{"formula": "ordered MoS₀.₅Se₁.₅", "sg": "P3m1, #156", "xc": "PBE0", "theoretical smallest direct gap [eV]": 2.373}
{"formula": "MgLa₂Ni₂", "sg": "P4/mbm, #127", "case": "+2% isotropic strain within the (001) plane", "xc": "PBEsol", "remark": "doubtful", "density of states within about 0.2 eV of the Fermi level [states/eV per atom]": 0.829, "energy relative to the unstrained cell [meV/atom]": 4.327}
{"formula": "CaCd2As2", "sg": "P-3m1", "xc": "PBE", "lattice constant a [Å]": 4.452, "lattice constant c [Å]": 7.228, "density [g/cm³]": 5.552, "mean distance to the nearest neighbour [Å]": 2.807, "experiment": "a = 4.391, c = 7.184 Å, density = 5.74 g/cm³ (CaAl2Si2 type, X-ray density, X-ray diffraction)"}
{"formula": "ZnHgBr4", "case": "sheet, +2.4% biaxial strain in its plane", "xc": "PBE", "electron effective mass [m_e]": 0.40}
{"formula": "GeSSe", "case": "nanosheet", "xc": "PBE", "remark": "doubtful", "ionization potential [eV]": 6.04}
{"formula": "Ti₈C₅", "sg": "R3̄m, #166", "case": "-3.6% isotropic strain within the (0001) plane", "xc": "GFN1-xTB (tight binding)", "energy relative to the unstrained cell [meV/atom]": 36.14, "mean in-plane stress, positive in tension [GPa]": -14.74}
{"formula": "Ti₅CN₄", "sg": "C2/m, #12", "xc": "PBEsol", "formation energy [eV/atom]": -1.77}
{"formula": "ordered Cd₀.₅Zn₀.₅Se", "sg": "R3m, #160", "case": "(0001) in-plane biaxial strain of +2%, no out-of-plane cell relaxation", "xc": "HSE06@PBE", "theoretical band gap [eV]": 1.61, "experiment": "unstrained Cd0.5Zn0.5Se (alloy, F-43m): band gap = 2.1 eV (experimental value quoted from Adachi's 2009 compilation)"}
{"formula": "PdNi3GeSi3", "sg": "Pm", "xc": "PBE", "remark": "doubtful: it includes the strain energy of another functional's geometry", "formation energy [eV/atom]": -0.43}
{"formula": "zinc-blende CdTe", "sg": "F-43m", "xc": "PET-OMat-S (machine-learned potential)", "formation energy [eV/atom]": -0.46, "experiment": "formation enthalpy = -22.1 kcal/mol, or -0.479 eV/atom (zincblende)"}
{"formula": "V₂O₂Te", "sg": "I4₁md, #109", "xc": "LDA+U", "magnetic moment [μB/atom]": 0.79}
{"formula": "O3-type sodium chromium disulfide", "case": "-3% isotropic strain within the (0001) plane", "xc": "PBEsol", "remark": "without LO-TO splitting", "highest zone-center phonon [cm-1]": 336}
{"formula": "W₇Ta", "sg": "P4̄m2, #115", "xc": "PET-OMat-S (machine-learned potential)", "lowest optical phonon at the zone centre (negative if imaginary) [cm⁻¹]": 99.76}
{"formula": "willemite-II silicon nitride", "xc": "GFN1-xTB (tight binding)", "energy relative to the P63/m structure [meV/atom]": 105.7}
{"formula": "tungsten sulfoselenide", "case": "nanosheet, uniaxial ε = +0.75% along the shortest lattice translation", "xc": "PBE", "remark": "doubtful", "electron affinity [eV]": 3.61}
{"formula": "ScTa", "sg": "P4/mmm, #123", "xc": "PBEsol", "density [g/cm³]": 9.637, "mean distance to the nearest neighbour [Å]": 2.852, "lattice constant a [Å]": 2.852, "lattice constant c [Å]": 4.786, "mean distance from the Sc site to its 8 nearest neighbours [Å]": 2.991}